Computed values

With r2SCAN, we obtain for Sc$_{3}$AsSe$_{2}$ [Immm] a cell volume per atom of 20.5 Å³ per atom.
With r2SCAN, we obtain for Cd$_{3}$BeS$_{4}$ [Pmn2$_{1}$] an E$_{f}$ of -0.89 eV/atom.
With HSE06, we obtain for Al$_{2}$SeS$_{2}$ [I4$_{1}$md] a cell volume per atom of 24.7 Å³ per atom.
Calculations on Y$_{4}$PtAl [F$\bar{4}$3m] with Meep, on r2SCAN yield a wire-grid polarisation extinction ratio for 365 nm light of 19.4 dB and a pass-axis transmittance of the wire grid at 365 nm of 63 %.
With r2SCAN+rVV10, we obtain for 1T-ZrS2 [P-3m1] a ρ of 3.76 g/cc, an E$_{compound}$ − E$_{competing}$ phases of -55 meV/atom and a cohesive energy of 5.84 eV/atom. Experiment gives it a density of 3.87 g/cm³ (hexagonal) and a cohesive energy of 5.98 eV per atom (heats of formation).
With phonons at Γ and the response to a field (r2SCAN+rVV10), we obtain for ZnIn2SnP4 [I-42m] an AMSET input static dielectric constant ε$_{0}$ of 12.6 and an effective polar optical phonon energy of 41 meV.
Calculations on Ga$_{2}$BAs$_{3}$O$_{12}$ [P6$_{3}$/m] with r2SCANh (remark: without LO-TO splitting) yield a top zone-centre optical mode of 1399 1/cm.
Calculations on orthorhombic CaHfO3 [Pnma] with G0W0 with spin-orbit coupling yield a calculated band-gap energy of 6.81 eV.
Calculations on CuMnGaS$_{3}$ [Cm] with HSE06 yield a calculated direct gap E$_{g}$^dir of 2.06 eV.
Calculations on Sr$_{5}$Ir$_{6}$O$_{18}$ [Im$\bar{3}$] with r2SCAN, for the best-conducting or the mean polarisation (remark: above a zero of ε1 at 0.37 eV that is too damped to count) yield a lowest plasmon energy for the electric field along the most conductive direction or averaged over directions of 23.99 eV.
Calculations on ThTaC2 [Pnma] with r2SCAN yield a cell volume per atom of 15.0 Å³ per atom.
Calculations on Ca2Sb2O7 [Fd-3m] with HSE06 yield a maximum directional lattice thermal conductivity κ$_{lat}$ at T = 300 K (BTE with HSE06 force constants) of 11.04 W/m·K.
Calculations on 1T-TiS2 [P-3m1] with HSE06 yield a calculated band-gap energy of 0.62 eV. As measured, TiS2 (P-3m1) has a band gap of 0.2 eV (approximate, degenerate semiconductor).
With r2SCAN, we obtain for the (010) surface of BaGa2O3S [Imm2] a surface energy σ of 0.73 J/m².
With r2SCAN, we obtain for sinoite (disilicon dinitride oxide) a clamped-ion dielectric permittivity ε(∞) of 3.19, a frequency of the lowest Γ-point optical mode of 185 1/cm, a max. Gamma-point phonon frequency (incl. LO/TO splitting) of 1228 1/cm and an average polar-mode frequency ⟨ω⟩ of 596 1/cm.
With strained cells' levels (r2SCAN, without spin-orbit coupling), we obtain for ordered Hg$_{0.5}$Zn$_{0.5}$S [R3m] a deformation potential E$_{def}$ of the valence band of 2.9 eV.
Calculations on tetraarsenic trisulfide (As$_{4}$S$_{3}$) [Pnma] with HSE06+D3 yield a maximum phonon frequency ω$_{max}$ at Γ (HSE06, no NAC) of 393 1/cm, a relative contribution of the most intense peak to the total infrared intensity at the HSE06 level of 29 %, an IR intensity of the strongest mode (HSE06) of 155 km/mol per formula unit, a summed intensity of all IR-active modes per unit volume with the HSE06 hybrid functional of 3.15 km/mol per Å³ and a position of the strongest IR peak (HSE06) of 379 1/cm. In the lab, As4S3 (Pnma) shows a highest zone-centre phonon of 368 cm⁻¹ (Raman).
Calculations on a (310) slab of Ti$_{3}$Al$_{2}$O [P4$_{1}$32] with r2SCAN yield a surface energy σ of 2.05 J/m².
Calculations on Mg$_{3}$Nb$_{2}$O$_{8}$ [Cmce] with r2SCAN yield a net spin moment of 0.00 Bohr magnetons per atom.
With Meep, on r2SCAN, we obtain for MgFeCo [Imma] a wire-grid polarisation extinction ratio for 365 nm light of 21.8 dB and a pass-axis transmittance of the wire grid at 365 nm of 66 %.
Calculations on the (111) surface of La2ZnIrO6 [P21/c] with r2SCAN yield a surface energy σ of 1.33 J/m².
With r2SCAN, we obtain for Y$_{2}$Mo$_{3}$Ge$_{4}$ [P2$_{1}$/c] a ρ of 7.88 g/cc, an E$_{compound}$ − E$_{competing}$ phases of 12 meV/atom, a cohesive energy of 5.07 eV/atom and a total DOS at the Fermi energy of 0.35 per eV per atom.
With r2SCAN+rVV10, we obtain for a (11$\bar{2}$0) slab of YBi$_{3}$Se$_{6}$ [R$\bar{3}$] a surface energy σ of 0.32 J/m².
With r2SCAN, we obtain for Y$_{4}$ZnSe$_{3}$ [I4/mmm] an average interband ε$_{2}$ from 800 to 2500 nm of 20.7, a mean absorption cross section per unit volume of a small sphere in water at wavelengths from 700 to 1350 nm of 9.4 μm² per μm³ and a mean absorption cross section per unit volume of a small sphere in water at wavelengths from 400 to 700 nm of 25.0 μm² per μm³.
With r2SCAN+U, we obtain for KNiSbO4 [C2] a largest local moment of 1.69 μ_B, a magnetisation μ$_{0M}$ of 0.00 T and an energy by which FM order is favored over the best competing order of -2 meV per magnetic atom.
Calculations on SrYScTe$_{4}$ [Pnma] with HSE06 yield a calculated band-gap energy of 1.23 eV.
With phonons at Γ and the response to a field (r2SCAN), we obtain for InGa7As8 [F-43m] (temperature: 600, bands: hse06, carriers: holes, doping: 19) an AMSET input static dielectric constant ε$_{0}$ of 14.1 and an effective polar optical phonon energy of 34 meV.
With r2SCAN, we obtain for Sc3Mg4Al [Immm] a cell volume per atom of 22.0 Å³ per atom.
With r2SCAN, we obtain for ditungsten carbide (W$_{2}$C) [I4/mcm] a net spin moment of 0.00 Bohr magnetons per atom.
With r2SCAN, we obtain for Li$_{6}$Au$_{2}$Zn [R$\bar{3}$m] a cell volume per atom of 14.9 Å³ per atom.
With r2SCAN+rVV10, from the Fermi surface, we obtain for thiospinel CuIr$_{2}$S$_{4}$ [Fd$\bar{3}$m] a direction-averaged plasma frequency of 2.31 eV.
With r2SCAN, we obtain for Cu2MgGeTeSe3 [Cm] a cell volume per atom of 23.9 Å³ per atom.